Calculated properties

## MgSnSb$_{2}$ (magnesium tin antimonide) in R3m, #160
PBE results
average volume per atom: 35.7 A^3/atom

## MnPtNi2 in Pmmm, -1% uniaxial strain along [001]
PET-OMat-S (machine-learned potential) results
average volume per atom: 12.7 A^3/atom

## CdMnTe$_{2}$ (cadmium manganese telluride) in P4/mmm, #123
LDA results
remark: not the ground state
average volume per atom: 24.8 A^3/atom

## Ta3Nb3Si4 in Amm2
MACE-MPA-0 (machine-learned potential) results
average volume per atom: 15.4 A^3/atom

## Ga$_{2}$AlAs$_{3}$ (gallium aluminum arsenide) in I$\bar{4}$m2, #119
GFN1-xTB (tight binding) results
average volume per atom: 23.2 A^3/atom

## ordered Ge$_{0.5}$Si$_{0.5}$O$_{2}$ in P2$_{1}$/c, #14, biaxially strained by -2.4% in the (010) plane
PET-MAD-S 1.6 (machine-learned potential) results
average volume per atom: 8.3 A^3/atom

## SiSbAsO7 in P63
SevenNet-l3i5 (machine-learned potential) results
average volume per atom: 14.4 A^3/atom

## InGa3Se3S in P3m1, -2.4% biaxial strain in the (0001) plane
PBE+D3(BJ) results
average volume per atom: 24.1 A^3/atom

## AgCNS in P63mc
r2SCAN results
average volume per atom: 22.6 A^3/atom
experimental value: AgCNS (C2/c): volume = 17.71 Å³/atom (diffraction)

## ordered GeS$_{0.5}$Se$_{1.5}$ in C2, #5, biaxially strained by -2.4% in the (001) plane
PBEsol results
average volume per atom: 25.4 A^3/atom

## ilmenite-type SnZnO$_{3}$ in R$\bar{3}$, #148, biaxially strained by +1.5% in the (0001) plane
PBEsol results
average volume per atom: 11.6 A^3/atom

## Ni-Ga compound Ni$_{3}$Ga in Pm$\bar{3}$m, #221
PBEsol results
average volume per atom: 11.0 A^3/atom

## ScCu$_{2}$AlO$_{4}$ (scandium copper aluminum oxide) in C2/m, #12
SevenNet-0+D3(BJ) (machine-learned potential) results
average volume per atom: 11.4 A^3/atom

## ζ-Mn$_{2}$N in Pbcn, #60
PET-OMat-S (machine-learned potential) results
average volume per atom: 9.8 A^3/atom

## LiY6Ag in P-6m2
PBE results
average volume per atom: 28.7 A^3/atom

## ordered PtSi$_{0.25}$Ge$_{0.75}$ in Pm, #6
PBE results
average volume per atom: 18.4 A^3/atom